Within GGA-PBE, CoRuGeSi (space group P2_1) (on the lattice of CoNiGeSi) (remark: doubtful: the average over energy may be far from the value at the Fermi level itself, and can even change the other way) is found to have a spin polarization around the Fermi energy of -17.74 %.
L12 Ni3Pd (space group Pm-3m) was studied in GGA-PBEsol, where its spin polarization around the Fermi energy equals -78.98 %, its G_Hill equals 92.73 GPa, its Hill Young's modulus EH equals 243.2 GPa, its C11 equals 293.0 GPa, its C12 equals 176.1 GPa and its C44 equals 126.3 GPa.
Within PBE+D3(BJ), Hf3V2Se10 (space group P-3m1) (-3% biaxial strain in the (0001) plane) is found to have a spin polarization around the Fermi energy of 41.10 % and a ⟨σ∥⟩ (tension positive) of -3.863 GPa.
Within PBE+D3(BJ), VSnSe4 (space group P-3m1) (-3.6% biaxial strain in the (0001) plane) is found to have a spin polarization around the Fermi energy of 49.57 %, a highest spin moment of any atom of 1.133 Bohr magnetons, an E_strain of 22.31 meV per atom and a ⟨σ∥⟩ (tension positive) of -4.589 GPa.
Within WC, an ultrathin sheet of TaVNb2S8 (+1.2% biaxial strain in its plane) (remark: doubtful) is found to have a spin polarization around the Fermi energy of 28.96 %.
Within LDA, cubic SrRuO3 (space group Pm-3m) is found to have a spin polarization around the Fermi energy of 11.26 %.
Mn2FeTe3 (space group R-3c) (at 8 GPa) was studied in GGA-PBEsol (remark: doubtful), where its spin polarization around the Fermi energy equals -14.75 % and its highest spin moment of any atom equals 1.261 Bohr magnetons.
As measured, BiFeO3 (R3c) has an ordered moment of 3.9 μB (for Fe, give or take 0.2, including the spin that spreads onto neighbouring oxygen, at 5 K, by inelastic neutron scattering, on a single crystal). BiFeO3 (space group R3c) (-1% biaxial strain in the (10-10) plane) was studied in LDA, where its spin polarization around the Fermi energy equals -67.28 %, its highest spin moment of any atom equals 2.108 Bohr magnetons, its E_strain equals 1.400 meV per atom and its ⟨σ∥⟩ (tension positive) equals -1.763 GPa.
CrTaNb2N4 (space group R-3m) was studied in GGA-PBEsol, where its spin polarization around the Fermi energy equals 6.28 %.
Ru3Co (space group Cmmm) was studied in LDA, where its spin polarization around the Fermi energy equals -14.44 %.
Within r²SCAN, an ultrathin sheet of VS2 (-2.4% biaxial strain in its plane) is found to have a spin polarization around the Fermi energy of -11.90 %.
Within GGA-PBEsol, L12 PtNi3 (space group Pm-3m) is found to have a spin polarization around the Fermi energy of -69.89 % and a highest spin moment of any atom of 0.695 Bohr magnetons.